Calculated properties

Ac2 Cd1 O4 (space group I4/mmm, tetragonal), constrained to the MgAc₂O₄ lattice | GGA-PBEsol | elastic constant C33 351.6 GPa | elastic constant C44 46.84 GPa | Poisson's ratio (Hill average) 0.367 | longitudinal speed of sound in a polycrystal 5.443 km/s | transverse speed of sound in a polycrystal 2.498 km/s | elastic Debye temperature 344.6 K
Se1 Si1 Ta2 Te1 (space group P3m1, trigonal) | rev-vdW-DF2 | elastic constant C33 66.76 GPa | elastic constant C44 18.37 GPa | Poisson's ratio (Hill average) 0.250
Ru2 Se6 Sr1 (space group P-31m, trigonal) | SOGGA11 | elastic constant C33 104.3 GPa | elastic constant C44 42.26 GPa | Poisson's ratio (Hill average) 0.306 | longitudinal speed of sound in a polycrystal 4.405 km/s | transverse speed of sound in a polycrystal 2.327 km/s | elastic Debye temperature 275.6 K
Ag1 Mn2 Ta3 (space group P4/mmm, tetragonal) | GGA-PBEsol | elastic constant C33 280.8 GPa | elastic constant C44 89.89 GPa | Poisson's ratio (Hill average) 0.328 | longitudinal speed of sound in a polycrystal 4.789 km/s | transverse speed of sound in a polycrystal 2.424 km/s | elastic Debye temperature 327.6 K
Ni7 Ta1 (space group P-6m2, hexagonal) | r²SCAN | elastic constant C33 408.2 GPa | elastic constant C44 68.93 GPa | Poisson's ratio (Hill average) 0.337 | longitudinal speed of sound in a polycrystal 5.630 km/s | transverse speed of sound in a polycrystal 2.794 km/s | elastic Debye temperature 416.8 K
Br6 Ca2 Pb1 (space group P-31m, trigonal) | vdW-DF3-opt2 | elastic constant C33 19.08 GPa | elastic constant C44 5.89 GPa | Poisson's ratio (Hill average) 0.282
Hf2 Sn1 (space group P6₃/mmc, hexagonal) | LDA | elastic constant C33 269.7 GPa | elastic constant C44 48.98 GPa | Poisson's ratio (Hill average) 0.301 | longitudinal speed of sound in a polycrystal 4.058 km/s | transverse speed of sound in a polycrystal 2.166 km/s | elastic Debye temperature 263.9 K
Ba1 H1 Se2 Y1 (space group P4/mmm, tetragonal), constrained to the BaYSe₂F lattice | GGA-PBEsol | elastic constant C33 83.49 GPa | elastic constant C44 17.58 GPa | Poisson's ratio (Hill average) 0.245 | longitudinal speed of sound in a polycrystal 4.178 km/s | transverse speed of sound in a polycrystal 2.428 km/s | elastic Debye temperature 269.5 K
Ni2CuIn4 (space group R-3m) | GGA-PBEsol | elastic constant C33 108.0 GPa | elastic constant C44 37.56 GPa | Poisson's ratio (Hill average) 0.376 | longitudinal speed of sound in a polycrystal 3.860 km/s | transverse speed of sound in a polycrystal 1.721 km/s | elastic Debye temperature 218.8 K
Al1 Ba4 (space group I4/m, tetragonal) | r²SCAN | elastic constant C33 28.29 GPa | elastic constant C44 8.61 GPa | Poisson's ratio (Hill average) 0.251
La3 S4 (space group R-3m, rhombohedral) | rVV10 | elastic constant C33 41.60 GPa | elastic constant C44 5.36 GPa | Poisson's ratio (Hill average) 0.348
As1 Lu1 Sb1 Y1 (space group R3m, rhombohedral) | HSE | elastic constant C33 123.5 GPa | elastic constant C44 62.45 GPa | Poisson's ratio (Hill average) 0.227 | longitudinal speed of sound in a polycrystal 4.345 km/s | transverse speed of sound in a polycrystal 2.584 km/s | elastic Debye temperature 286.4 K
Ba1 H1 Mg1 P1 (space group P4/nmm, tetragonal), constrained to the BaMgAsH lattice | GGA-PBEsol | elastic constant C33 39.35 GPa | elastic constant C44 24.86 GPa | Poisson's ratio (Hill average) 0.212 | longitudinal speed of sound in a polycrystal 4.300 km/s | transverse speed of sound in a polycrystal 2.598 km/s | elastic Debye temperature 304.1 K
Co1 Ru1 Sc4 (space group I422, tetragonal), at 4 GPa | GGA-PBEsol | elastic constant C33 190.1 GPa | elastic constant C44 13.46 GPa | Poisson's ratio (Hill average) 0.386 | longitudinal speed of sound in a polycrystal 5.347 km/s | transverse speed of sound in a polycrystal 2.308 km/s | elastic Debye temperature 296.9 K
Al2 As1 B1 P2 (space group I-4m2, tetragonal) | r²SCAN | elastic constant C33 195.9 GPa | elastic constant C44 70.07 GPa | Poisson's ratio (Hill average) 0.246 | Vickers hardness (empirical estimate) 9.255 GPa | longitudinal speed of sound in a polycrystal 7.675 km/s | transverse speed of sound in a polycrystal 4.455 km/s
CaAu2 (space group P6/mmm) | r²SCAN | elastic constant C33 62.81 GPa | elastic constant C44 19.86 GPa | Poisson's ratio (Hill average) 0.388 | longitudinal speed of sound in a polycrystal 2.902 km/s | transverse speed of sound in a polycrystal 1.241 km/s | elastic Debye temperature 147.7 K
Ge4 Hf1 Pd2 Ti1 (space group P4mm, tetragonal), constrained to the HfTiNi₂Ge₄ lattice | HSE | elastic constant C33 285.6 GPa | elastic constant C44 91.98 GPa | Poisson's ratio (Hill average) 0.304 | longitudinal speed of sound in a polycrystal 5.427 km/s | transverse speed of sound in a polycrystal 2.881 km/s | elastic Debye temperature 387.6 K
Cu1 Pd5 (space group P-6m2, hexagonal) | GGA-PBEsol | elastic constant C33 310.5 GPa | elastic constant C44 36.98 GPa | Poisson's ratio (Hill average) 0.377 | longitudinal speed of sound in a polycrystal 4.790 km/s | transverse speed of sound in a polycrystal 2.131 km/s | elastic Debye temperature 296.0 K
Ge2 Nb3 Sn2 Ti1 (space group P3m1, trigonal) | r²SCAN | elastic constant C33 186.1 GPa | elastic constant C44 121.0 GPa | Poisson's ratio (Hill average) 0.320 | longitudinal speed of sound in a polycrystal 5.102 km/s | transverse speed of sound in a polycrystal 2.625 km/s | elastic Debye temperature 324.1 K
Ir2 Mo1 Ti1 Y1 (space group I-4m2, tetragonal) | GGA-PBEsol | elastic constant C33 262.1 GPa | elastic constant C44 54.09 GPa | Poisson's ratio (Hill average) 0.360 | longitudinal speed of sound in a polycrystal 4.850 km/s | transverse speed of sound in a polycrystal 2.271 km/s | elastic Debye temperature 286.1 K
K1 Sc1 Te2 (space group R-3m, rhombohedral), constrained to the RbScTe₂ lattice | r²SCAN | elastic constant C33 46.23 GPa | elastic constant C44 15.65 GPa | Poisson's ratio (Hill average) 0.220 | longitudinal speed of sound in a polycrystal 3.485 km/s | transverse speed of sound in a polycrystal 2.087 km/s | elastic Debye temperature 211.4 K
Zr6C (space group P-31m) | HSE | elastic constant C33 201.8 GPa | elastic constant C44 60.94 GPa | Poisson's ratio (Hill average) 0.248 | longitudinal speed of sound in a polycrystal 5.558 km/s | transverse speed of sound in a polycrystal 3.216 km/s | elastic Debye temperature 383.9 K
B6 Y1 (space group Pm-3m, cubic) | HSE | elastic constant C33 485.4 GPa | elastic constant C44 41.72 GPa | Poisson's ratio (Hill average) 0.288 | longitudinal speed of sound in a polycrystal 8.938 km/s | transverse speed of sound in a polycrystal 4.880 km/s | elastic Debye temperature 759.4 K [measured: Debye temperature = 706 K (CaB6-type cubic, single crystal, calorimetric, low-temperature specific heat)]
La2CoNiC (space group P4/mmm) | HSE | elastic constant C33 324.4 GPa | elastic constant C44 9.60 GPa | Poisson's ratio (Hill average) 0.344